Formula, Space group, Case, Functional, Remark, Result, measured
CuFeCl4, C2/m, "two-dimensional structure, N = 2 layers", rev-vdW-DF2, -, density of states within about 0.2 eV of the Fermi level 0.609 states/eV per atom; spin polarisation near the Fermi level -94.85 %; largest spin moment on one atom 3.666 μB, -
Remeika phase La3Co4Sn13, -, "Al substituting for Sn (12-fold site), site fraction 1/26", GGA-PBEsol, -, lattice constant a 9.530 Å; mean distance from the doped site to its 12 nearest neighbours 3.197 Å; change in volume per atom -0.555 %, -
RuPdSi4, R-3m, "neutral vacancy on the Ru sublattice, supercell of 24 atoms", GGA-PBEsol, -, density of states within about 0.4 eV of the Fermi level 0.337 states/eV per atom, -
rutile SnO2, P42/mnm, "(001) surface, 9.7 Å film", GGA-PBE, -, mean distance to the nearest neighbour 2.025 Å; distance between the film's outermost nuclei 8.359 Å; shortest distance between two atoms 1.987 Å, -
Ti3CoPd2Ge3, Amm2, -, SevenNet-l3i5 (machine-learned potential), -, shear modulus (Hill average) 52.00 GPa; Young's modulus (Hill average) 140.1 GPa, -
MgZn5O6(10-10), P31m, d_slab = 4.9 Å, GGA-PBE, -, electron affinity 4.27 eV, -
BiTeCl, P63mc, "two-dimensional structure, N = 3 layers", HSE06@PBE, "doubtful: the step to a band edge, which was taken from another method's bands, may not hold here", calculated smallest direct gap 1.055 eV, "bulk BiTeCl (polar hexagonal layered, P63mc): band gap 0.7 eV (optical spectroscopy)"
ordered GaSe0.5S0.5, P-3m1, -, HSE06@PBE, -, calculated band gap 2.01 eV, -
Ba4ZrTiSn2O12, I4/mmm, -, SCAN, doubtful: it includes the strain energy of another functional's geometry, formation energy -3.07 eV/atom, -
ZnO, -, "N substituting for O, site fraction 1/18", PBE+D3(BJ), -, net spin moment of the cell 0.998 μB; largest spin moment on one atom 0.426 μB, -
CaHfO2F2(11-20), R3m, d_slab = 5.6 Å, HSE06@PBE, -, ionization energy 8.45 eV, -
SnPtSe4, P2/m, "two-dimensional structure, N = 2 layers", DFT-LDA, -, ionization energy 5.51 eV, -
IrO2, -, "(100) film, about 11 Å thick, with Se for the outermost O", GGA-PBE, -, density of states within about 0.2 eV of the Fermi level 0.683 states/eV per atom, -
NaCuAs, P63/mmc, "neutral vacancy on the Cu sublattice, 24-atom cell, chemical potentials of the pure elements", SevenNet-0 (machine-learned potential), -, formation energy 1.00 eV, -
Ti4Pt3NiSi8, Pm, "neutral vacancy on the Ti sublattice (next to 2 Pt and 6 Si), 32-atom cell, chemical potentials of the pure elements", r²SCAN, doubtful: it includes the strain energy of another functional's geometry, formation energy 2.12 eV, -
ScNbO4, I41/a, -, r²SCAN, -, hole mass (harmonic mean over directions) 1.848 m_e, -